Calculated properties

Within DFT-PBEsol, the (100) Pb4TeSSe2 surface (I4/mmm, #139) (12.3 Å thin film) is found to have a mean nearest-neighbor separation of 2.863 Å, a distance between the top and bottom atomic planes of the slab of 9.919 Å and a minimum interatomic distance of 2.731 Å.

Within SevenNet-l3i5 (machine-learned potential), a (010) slab of hafnium tin oxide HfSnO<sub>4</sub> (Pnc2, orthorhombic) (film thickness 9.8 Å) is found to have a surface energy σ of 1.70 J m-2.

A (110) slab of CrAu<sub>4</sub> intermetallic (I4/m, tetragonal) (film thickness 9.2 Å) was studied in DFT-PBE, where its surface energy σ equals 1.02 J m-2.

Within DFT-PBEsol, Cd<sub>2</sub>SnSe<sub>2</sub>Te (11-20) (P3m1, trigonal) (film thickness 8.4 Å) is found to have an ionization energy of 4.44 eV.

ZrSiO<sub>4</sub> (zirconium silicate) (I-4m2, tetragonal) was studied in HSE06@PBE, where its theoretical electronic band gap equals 5.26 eV. In the lab, ZrSiO4 (amorphous) shows a band gap of 6.0 eV.

Within DFT-PBE, a neutral Ni vacancy in NiN2O6 (Pa-3) (36-atom cell) is found to have an average outward displacement of the defect's nearest neighbors of 0.158 Å and a largest atomic shift in the host crystal of 0.191 Å.

A (001)-cut slab of MnS (manganese(II) sulfide) (ca. 12 Å thick, outermost manganese exchanged for cadmium) was studied in DFT-PBE, where its electronic DOS in a window of about ±0.2 eV centered on the Fermi energy equals 0.440 states/eV per atom, its spin polarisation in the vicinity of the Fermi level equals 12.69 % and its highest spin moment of any atom equals 3.895 μB.

GaS (R-3m) was studied in PBE+D3(BJ), where its volume per atom equals 21.5 Å^3/atom. When GaS (P63/mmc) is measured, the volume is 21.57 Å³/atom (diffraction).

The point defect Al<sub>Mg</sub> (next to 1 S and 3 Se) in Mg<sub>3</sub>SSe<sub>2</sub> (Imm2, orthorhombic) (1 in every 15 substituted) was studied in PET-OMat-S (machine-learned potential), where its substitution energy equals 1.58 eV.

Within DFT-PBE, a (10-10) slab of zincite (zinc oxide) (film thickness 11.4 Å) is found to have a mean nearest-neighbor separation of 1.947 Å, a distance between the top and bottom atomic planes of the slab of 9.485 Å and a minimum interatomic distance of 1.870 Å.

Within DFT-PBE, AlScGa<sub>4</sub>In<sub>2</sub>O<sub>12</sub> (P1, triclinic) (remark: doubtful: it includes the strain energy of another functional's geometry) is found to have a ΔH<sub>f</sub> of -2.02 eV/atom.

Within optB88-vdW, the (001) surface of ReTe2 (Pa-3) (9.8 Å film) (remark: doubtful: it includes the strain energy of another functional's geometry) is found to have a surface energy σ of 0.85 J m-2.

Within SevenNet-l3i5+D3(BJ) (machine-learned potential), Sr<sub>2</sub>NF (strontium nitride fluoride) (R-3m, rhombohedral) is found to have a stiffness matrix element C44 of 31.68 GPa.

Within DFT-PBE, TiSi2O6 (C2) is found to have a unit cell dimension a of 9.473 Å, a cell length b of 5.053 Å and a unit-cell edge length c of 5.766 Å.

The point defect Ag<sub>Sn</sub><sup>0</sup> in AgSnSe<sub>2</sub> (silver tin diselenide) (R-3m, rhombohedral) (relative to the pure elements, supercell of 28 atoms) was studied in DFT-PBE, where its energy of formation equals 1.17 eV.

A (100) slab of titanium tin oxide TiSnO<sub>4</sub> (I-4m2, tetragonal) (film thickness 7.6 Å) was studied in DFT (LDA), where its theoretical electronic band gap equals 2.80 eV.

Ti4Si3Ge (P2/m) was studied in PET-OMat-S (machine-learned potential), where its polycrystalline shear modulus in the Voigt-Reuss-Hill approximation equals 54.01 GPa and its modulus of elasticity (Hill average) equals 141.2 GPa.

Within DFT-r2SCAN, the point defect H<sub>i</sub><sup>0</sup> in SnSiC<sub>2</sub> (P3m1, trigonal) (cell size N<sub>atoms</sub> = 32) is found to have a theoretical widest DOS gap near the Fermi level E<sub>F</sub> of 1.357 eV and a theoretical E<sub>LUMO</sub> − E<sub>HOMO</sub> of 0.000 eV.

Within DFT-r2SCAN, PbCl2-type barium bromide is found to have a unit cell dimension a of 8.318 Å, a cell length b of 4.988 Å and a unit-cell edge length c of 9.980 Å. Experimentally, it has a = 8.276, b = 4.956, c = 9.919 Å (quoted from Brackett et al., on the paper's own axes).

Within DFT-PBEsol, the lithium copper vanadium sulfide Li<sub>2</sub>CuVS<sub>4</sub> (P-42m, tetragonal) is found to have a theoretical electronic band gap of 1.21 eV.

Within DFT-PBE, the (001) surface of ε-FeSi (P213) (8.8 Å film) is found to have a highest spin moment of any atom of 1.638 μB.

The point defect Sb<sub>Ga</sub><sup>0</sup> (site 1 of 2) in indium gallium aluminum antimonide InGa<sub>2</sub>Al<sub>2</sub>Sb<sub>5</sub> (Cm, monoclinic) (cell size N<sub>atoms</sub> = 30) was studied in DFT-PBEsol (remark: doubtful), where its net spin magnetic moment per cell equals 0.215 μB and its highest spin moment of any atom equals 0.018 μB.

the titanium molybdenum nitride TiMoN (I-4m2, tetragonal) was studied in MACE-MPA-0 (machine-learned potential), where its min. optical phonon freq. at Γ (imag. as negative) equals 127.2 cm^-1.

Within DFT-HSE06, the scandium indium gallium nitride Sc<sub>2</sub>InGaN<sub>4</sub> (P2<sub>1</sub>/m, monoclinic) is found to have a theoretical widest DOS gap near the Fermi level E<sub>F</sub> of 2.605 eV and a theoretical E<sub>LUMO</sub> − E<sub>HOMO</sub> of 2.605 eV.